{"formula": "cubic AlP", "xc": "DFT (PBE)", "volume per atom [A^3/atom]": 20.9}
{"formula": "NaCl-type LiBr", "case": "under an applied pressure of 1.5 GPa", "xc": "PBE+D3(BJ)", "volume per atom [A^3/atom]": 18.7, "experiment": "LiBr (Fm-3m) at ambient pressure: volume 20.81 Å³/atom (diffraction)"}
{"formula": "InGaPAs", "sg": "Pm", "case": "biaxially strained by -1.5% in the (100) plane", "xc": "PET-OMat-S (machine-learned potential)", "volume per atom [A^3/atom]": 24.5}
{"formula": "KCaCO₃F", "sg": "P6̄m2", "xc": "DFT (PBE)", "volume per atom [A^3/atom]": 14.9, "experiment": "volume 14.32 Å³/atom (293 K, diffraction)"}
{"formula": "MoTiIrAl6", "sg": "P2", "case": "at 7.5 GPa", "xc": "DFT (PBE)", "volume per atom [A^3/atom]": 14.6}
{"formula": "InTe3", "sg": "R3m", "xc": "DFT (PBEsol)", "volume per atom [A^3/atom]": 29.6}
{"formula": "Cd2SSe", "sg": "P-4m2", "case": "-1.2% biaxial strain in the (001) plane", "xc": "PET-OMAD-S (machine-learned potential)", "volume per atom [A^3/atom]": 26.2}
{"formula": "wurtzite CdSe", "sg": "P63mc", "case": "-1% uniaxial strain along [0001]", "xc": "DFT (PBEsol)", "volume per atom [A^3/atom]": 27.9, "experiment": "unstrained CdSe (P63mc): volume 28.05 Å³/atom (diffraction)"}
{"formula": "alpha-CTa₂", "xc": "DFT (PBEsol)", "volume per atom [A^3/atom]": 13.6, "experiment": "volume 13.77 Å³/atom (293 K, diffraction)"}
{"formula": "LaYAl2O6", "sg": "P4/mmm", "xc": "DFT-LDA", "volume per atom [A^3/atom]": 10.0}
{"formula": "fluorite-type PtSn₂", "case": "biaxially strained by -2.4% in the (001) plane", "xc": "DFT (PBEsol)", "volume per atom [A^3/atom]": 21.9, "experiment": "unstrained PtSn2 (Fm-3m): volume 22.19 Å³/atom (diffraction)"}
{"formula": "CsRbCu₂Hf₂N₄", "sg": "I4̄2m", "case": "biaxially strained by +0.5% in the (001) plane", "xc": "optB88-vdW", "volume per atom [A^3/atom]": 19.3}
{"formula": "Ag", "sg": "Fm-3m", "xc": "DFT (PBE)", "volume per atom [A^3/atom]": 17.8, "experiment": "volume 16.87 Å³/atom (diffraction)"}
{"formula": "Cd₂ZnTe₃", "sg": "I4̄m2", "case": "biaxially strained by -3% in the (001) plane", "xc": "Stillinger-Weber (force field)", "volume per atom [A^3/atom]": 31.1}
{"formula": "InGaNSb", "sg": "Pmm2", "xc": "MS2", "volume per atom [A^3/atom]": 20.6}
{"formula": "CsCl-type CoAl", "case": "+1% [111] uniaxial strain", "xc": "DFT (PBE)", "volume per atom [A^3/atom]": 11.7}
{"formula": "Nb3Co3B", "sg": "Fd-3m", "xc": "DFT (PBE)", "volume per atom [A^3/atom]": 13.4}
{"formula": "W3MoSe12", "sg": "P4", "case": "at 2 GPa", "xc": "GFN1-xTB (tight binding)", "volume per atom [A^3/atom]": 24.9}
{"formula": "MgCd₄Se₂Te₃", "sg": "I4̄m2", "case": "+1.5% [110] uniaxial strain", "xc": "DFT-LDA", "volume per atom [A^3/atom]": 30.7}
{"formula": "Pb₃Hg₂ZnTe₆", "sg": "P3m1", "xc": "r2SCAN meta-GGA", "volume per atom [A^3/atom]": 39.4}
{"formula": "GaAl3Sb4", "sg": "Pmm2", "xc": "PET-OMAD-S (machine-learned potential)", "volume per atom [A^3/atom]": 27.8}
{"formula": "β′-CuZn", "xc": "DFT (PBE)", "volume per atom [A^3/atom]": 13.0, "experiment": "volume 12.77 Å³/atom (diffraction)"}
{"formula": "LaPt₂GeSn", "sg": "Pmm2", "case": "+1.5% [001] uniaxial strain", "xc": "PET-OMat-S (machine-learned potential)", "volume per atom [A^3/atom]": 21.6}
{"formula": "MgHfSi2O7", "sg": "C2", "xc": "r2SCAN+D3(BJ)-ATM", "volume per atom [A^3/atom]": 11.4}
{"formula": "Na2TaNbSe6", "sg": "Fm-3m", "case": "at 4 GPa", "xc": "r2SCAN meta-GGA", "volume per atom [A^3/atom]": 24.7}
{"formula": "ReCl6", "sg": "R-3", "case": "at 2 GPa", "xc": "r2SCAN+rVV10", "volume per atom [A^3/atom]": 21.8}
{"formula": "Ge2BiSbTe5", "sg": "Cm", "xc": "PET-MAD-S 1.6 (machine-learned potential)", "volume per atom [A^3/atom]": 32.7}
{"formula": "CoPtNi6", "sg": "P4/mmm", "xc": "DFT (PBEsol)", "volume per atom [A^3/atom]": 11.0}
{"formula": "ScVBr₆", "sg": "P3̄1m", "case": "+1% [11̄00] uniaxial strain", "xc": "rVV10", "volume per atom [A^3/atom]": 29.7}
{"formula": "Al₄NP₂As", "sg": "Amm2", "case": "under an applied pressure of 8 GPa", "xc": "GFN1-xTB (tight binding)", "volume per atom [A^3/atom]": 17.5}
{"formula": "Al₃PNSb", "sg": "Imm2", "xc": "PBE+D4", "volume per atom [A^3/atom]": 18.5}
{"formula": "Ga₅PAs₄", "sg": "I4̄", "case": "biaxially strained by -1.5% in the (001) plane", "xc": "DFT (PBE)", "volume per atom [A^3/atom]": 22.7}